{"formula": "skippenite (Bi2Se2Te)", "xc": "LDA", "theoretical energy band gap [eV]": 0.43, "experiment": "Bi2Se2Te (alloy, R-3m): band gap 0.25 eV (ARPES at 10-80 K)"}